Calculated properties

Nb21S8 in #87 by r²SCAN+rVV10 → average volume per atom 16 Å³/atom
P3Pb2Sn2 in #166 by r²SCAN+rVV10 → average volume per atom 24 Å³/atom
Co2Ga5Ti2Zr2 in #10 by r2SCAN → D_calc 7.01 g/cm^3, energy above the convex hull of competing phases 132 meV atom⁻¹, cohesive energy of the solid 4.50 eV atom⁻¹, DOS at the Fermi level 0.42 per eV per atom
GeTe3Tl3 in #2 by r²SCAN+rVV10 → modulus of rigidity (G) 8 GPa, Young's modulus 20 GPa
Cl4CsSb in #12 by DD-r²SCANH with spin-orbit coupling → difference between the lowest direct and fundamental band gaps (E_dir − E_g) in DD-r2SCANH 0.29 eV
Na3Ti8O16 in Pm by r2SCAN → modulus of rigidity (G) 79 GPa, Young's modulus 201 GPa
anti-ThCr2Si2-type BiGd2O2 by r2SCAN → bulk modulus B_0 73 GPa
NaCl-type AsY by r2SCAN → bulk modulus B_0 82 GPa
Bi6WO12 in R-3, (14-50) surface by r2SCAN → surface energy 0.3 J/m²
ZrTaSi in I4/mmm by r2SCAN → D_calc 9.16 g/cm^3, energy above the convex hull of competing phases 17 meV atom⁻¹, cohesive energy of the solid 6.87 eV atom⁻¹, DOS at the Fermi level 0.45 per eV per atom
GeTe4Zr in #36 by HSE06+D3 → average volume per atom 27 Å³/atom [experiment: volume 29.04 Å³/atom (150 K, diffraction)]
perovskite LuNdO3 by r²SCAN+rVV10 → modulus of rigidity (G) 77 GPa, Young's modulus 200 GPa
geikielite (MgO3Ti), (10-14) surface plane by HSE06, as a correction to r²SCAN+rVV10 (remark: about 1.6 eV less on a face of like energy) → ionization energy (HSE06) 8.43 eV, HSE06 electron affinity 3.10 eV
MgO3Sn2 in #62, (001) surface plane, a different cut by r2SCAN → surface energy 0.5 J/m²
N6Ta3Y in #26 by r2SCAN → ΔH_f -1.2 eV atom⁻¹
Bi16GeO40Zr7 in #8 by r²SCANh → ΔH_f -2.0 eV atom⁻¹
Li4VS4 in Pnma by r²SCAN+rVV10 → average volume per atom 18 Å³/atom
CFe3 in #182 by r2SCAN → largest atomic magnetic moment 2.31 μB, μ_0M_s 2.00 T, modulus of the electron spin polarization P(E_F) 45 %, lowest energy among non-FM spin configurations, referenced to FM 27 meV per magnetic atom [experiment: CFe3 (cementite, Pnma): saturation magnetisation 1.24 T]
barylite-1O (BaBe2O7Si2) by r2SCAN → theoretical E_g^dir 6.95 eV
Au2Mg3Pd3 in #55, (010) surface plane by r2SCAN → vacuum work function 4.4 eV
Ba2MnO6Ti in #166 by r²SCAN+U → theoretical E_g^dir 1.97 eV
MgO3Sn in #63 by HSE06 → theoretical E_g^dir 3.89 eV, theoretical band-gap energy (incl. SOC) 3.82 eV [experiment: MgO3Sn (phase not stated): optical gap 3.38 eV (film, direct allowed, spray-deposited from 1:1 Mg:Sn solution, annealed at 500 C, Tauc plot)]
CoIn12O28V3 in #44 by r2SCAN → D_calc 6.48 g/cm^3, energy above the convex hull of competing phases 77 meV atom⁻¹, cohesive energy of the solid 4.77 eV atom⁻¹
HgSnSe in Cmme, (001) surface by r²SCAN+rVV10 → vacuum work function 4.1 eV
BaBiPd in #62 by r2SCAN → D_calc 8.68 g/cm^3, energy above the convex hull of competing phases 49 meV atom⁻¹, cohesive energy of the solid 3.61 eV atom⁻¹, DOS at the Fermi level 0.80 per eV per atom
La6CoPd2 in P21/c, (011) surface by PET-MAD, on structures that it relaxed and DFT didn't (remark: on (011), with the saddle 0.23 eV below the gas) → MLIP activation barrier E_a for H2 dissociation from the gas phase at MLIP-optimized geometries 0.00 eV
BiGe3Te6 in #11, (10-1) surface plane by r²SCAN+rVV10 (remark: perhaps lowered by a distortion) → surface energy 0.2 J/m²
NpGa4 in Imma by r2SCAN → D_calc 9.05 g/cm^3, energy above the convex hull of competing phases 6 meV atom⁻¹, cohesive energy of the solid 3.53 eV atom⁻¹, DOS at the Fermi level 0.28 per eV per atom
CoFeMnNi in #216 by r2SCAN → average volume per atom 12 Å³/atom
CdMg2Te3 in #9 by r²SCAN+rVV10 → D_calc 4.46 g/cm^3, energy above the convex hull of competing phases 2 meV atom⁻¹, cohesive energy of the solid 2.94 eV atom⁻¹
CoO6Si2Zn in #15 by r²SCAN+U → total magnetic moment per atom 0.0 μB per atom
N3Y2Zr2 in #166, (01-18) surface plane by r2SCAN (remark: on (01−18), next to Zr) → dissociative chemisorption energy of H2 with fragments on neighbouring sites at the r²SCAN level -2.13 eV